TiRh2Al3 (space group P4/mmm) by HISS => lowest optical phonon at the zone centre (negative if imaginary) 121.0 cm⁻¹
Ca3InAsO3 (space group P63/mmc) by DD-RSH-CAM => theoretical band gap 0.98 eV
gallium arsenate (GaAsO4) (space group C2221) by r²SCAN (remark: without LO-TO splitting) => highest zone-center phonon 961 cm-1
Ti2Sn3S4Se6 (space group P3m1) by HSE06+D3(BJ) (remark: doubtful) => electron effective mass 0.60 m_e
Li3LaSb2 (space group P-3m1) by LC-ωPBE => theoretical smallest direct gap 5.112 eV
Hf2Sn3S4Se6 (space group P3m1) by rVV10 => electron effective mass 0.55 m_e
MoSeTe (space group P3m1) by PBEsol+DMFT => largest lasting moment of a d shell in the paramagnet 0.153 μB, largest instantaneous moment of a d shell 1.850 μB, mass enhancement of the quasiparticles 1.168
InGa5As6 (space group P3m1) by r²SCAN => hole mass (harmonic mean over directions) 0.131 m_e
Zn5S4Te (space group P3m1), -3% [1-100] uniaxial strain by HSE => theoretical smallest direct gap 0.872 eV, energy relative to the unstrained cell 5.298 meV/atom, uniaxial stress, positive in tension -2.580 GPa
ZnIr2Sn2 (space group P-3m1) by GGA-PBEsol => lowest optical phonon at the zone centre (negative if imaginary) 75.75 cm⁻¹
Rb2RuClBr5 (space group I4mm), on the lattice of Cs2RuClBr5 by GGA-PBEsol => density of states within about 0.2 eV of the Fermi level 0.671 states/eV per atom, spin polarisation near the Fermi level -99.92 %, largest spin moment on one atom 1.309 μB
Rb2BaSnI6 (space group R3) by HSE => shear modulus (Hill average) 4.23 GPa, Young's modulus (Hill average) 11.49 GPa, elastic constant C11 20.73 GPa, elastic constant C12 12.76 GPa, elastic constant C13 10.85 GPa, elastic constant C33 14.15 GPa
IrAsTe (space group Pmn21), under biaxial strain of +1% in the (100) plane by r²SCAN => volume 20.9 Å³/atom
TaIrPtNi (space group Pmmm) by GGA-PBEsol => volume 14.1 Å³/atom
CdSnN2 (space group R-3m) by LDA => volume 12.5 Å³/atom
NbNiAs (space group P-62m) by MACE-MPA-0 (machine-learned potential) => formation energy -0.48 eV/atom
GeO2 (space group C2221) by r²SCAN (remark: without LO-TO splitting) => highest zone-center phonon 1069 cm-1 [experimental value: GeO2 (rutile, P42/mnm): highest zone-centre phonon 870 cm⁻¹ (single crystal, nonpolarized backscattering Raman)]
Rb2MgSiTe4 (space group I-42m) by MACE-MPA-0 (machine-learned potential) => formation energy -0.72 eV/atom
B4P2NSb (space group P-4m2) by PET-OMat-S (machine-learned potential) => volume 11.7 Å³/atom
VZn2Al (space group C2/m) by PET-OMat-S (machine-learned potential) => highest zone-centre vibration of the computed cell 319.9 cm⁻¹
1T-niobium diselenide, P = 4 GPa by rVV10 => lattice constant a 3.464 Å, lattice constant c 6.078 Å, density 6.595 g/cm³, mean distance to the nearest neighbour 2.619 Å, shortest distance from Nb to its first shell of neighbours 2.619 Å, longest distance from Nb to its first shell of neighbours 2.619 Å [experimental value: NbSe2 (CdI2 type, P-3m1) at ambient pressure: a = 3.53, c = 6.29 Å (listed with 1050 C); NbSe2 (P63/mmc) at ambient pressure: density 6.3 g/cm³]
GaAl3N4 (space group R3m), at 4 GPa by evGW0@PBEsol => theoretical smallest direct gap 4.899 eV [experimental value: Al0.75Ga0.25N (alloy, wurtzite, P63mc): band gap 5.25 eV (film, 300 K, deep-UV photoluminescence)]
CuHg2GaTe4 (space group I-42m) by r²SCAN => density 6.951 g/cm³, mean distance to the nearest neighbour 2.663 Å, lattice constant a 6.255 Å, lattice constant c 12.76 Å, mean distance from the Hg site to its 4 nearest neighbours 2.830 Å
MgCdZn5O7 (space group R3m) by DD-PBE0 => theoretical band gap 1.87 eV